## Zn5SeTe4 (space group R3m)
LC-ωPBE results
computed bandgap: 6.05 eV

## Li$_2$LaAlO$_4$ (space group I-42m, No. 121)
r2SCAN results
unit-cell parameter a: 5.196 Å
c-axis length: 6.659 Å
density: 4.503 g/cc
avg. NN distance r$_{NN}$: 1.909 Å

## chalcopyrite CuInSe2 (space group I-42d)
PET-OMAD-S (machine-learned potential) results
elastic stiffness constant C$_{44}$: 29.98 GPa
Hill-averaged Poisson ratio: 0.350
longitudinal acoustic velocity (polycrystalline average): 3.871 km/s
polycrystalline transverse sound velocity: 1.859 km/s
Θ$_D$ (elastic): 215.5 K
measured: Poisson's ratio 0.35 (polycrystal, 295 K, from pulse-echo speeds of sound), longitudinal speed of sound 4.143 km/s (polycrystal, 295 K, ultrasonic pulse-echo), transverse speed of sound 2.1 km/s (diamond-like, literature experiment), Debye temperature 221.9 K (chalcopyrite)

## Na2CaPbBr6 (space group R3)
PBEsol results
modulus of rigidity (Hill average): 7.29 GPa
E$_{Hill}$: 19.63 GPa
elastic stiffness constant C$_{11}$: 29.83 GPa
elastic stiffness constant C$_{12}$: 16.78 GPa
elastic stiffness constant C$_{13}$: 17.34 GPa

## Sn3S2Se4 (space group P-3m1), +3% biaxial strain in the (0001) plane
HSE06+D3 results
out-of-plane strain ε$_⊥$ for the (0001) orientation: -2.666 %

## TaP (space group I4$_1$md, No. 109), -3.6% [001] uniaxial strain
r2SCAN results
average volume per atom: 15.5 Å³/atom

## monoclinic BaPbO3 (space group C2/m), on the lattice of SrPbO3
DSH results
computed bandgap: 3.25 eV

## Ru$_5$Pt (space group P-62m, No. 189)
HSE06 results
computed bandgap: 0.00 eV

## BaCaNi$_2$Si$_2$ (space group P4mm, No. 99)
PBEsol results
average volume per atom: 22.0 Å³/atom

## BiBr3 (space group C2/m), -0.5% biaxial strain in the (001) plane
rVV10 results
lowest zone-centre optic mode frequency (negative when imaginary): 33.28 1/cm

## In$_2$SnBi$_2$ (space group C2/m, No. 12), (100)-plane biaxial strain: +0.5%
PET-MAD-S 1.6 (machine-learned potential) results
remark: doubtful: it relaxed to a cell whose proportions differ from the given one's by over 8%; without LO-TO splitting
highest optical phonon frequency at Γ: 140 1/cm

## Sc6Al2O (space group Fm-3m)
HSE03 results
lowest zone-centre optic mode frequency (negative when imaginary): 102.3 1/cm

## zinc-blende ZnS, (110)-plane biaxial strain: +0.8%
QSGW results
computed lowest direct bandgap: 4.062 eV
measured: unstrained ZnS (sphalerite, F-43m): band gap 3.6 eV (at Γ)

## ScCoZn (space group Imma, No. 74)
MGGAC results
density of states N(E) averaged over approximately E$_F$ ± 0.2 eV: 0.592 states/eV per atom

## AlScN$_2$ (space group C2/m, No. 12)
r2SCAN results
avg. NN distance at the Al site (6 neighbors): 2.124 Å

## InGa$_3$BAs$_5$ (space group Cm, No. 8)
LDA results
remark: doubtful: it includes the strain energy of another functional's geometry
energy of mixing ΔE$_{mix}$ (reference states: InGa$_4$As$_5$ and InB$_4$As$_5$, both in space group Imm2): 44.73 meV/atom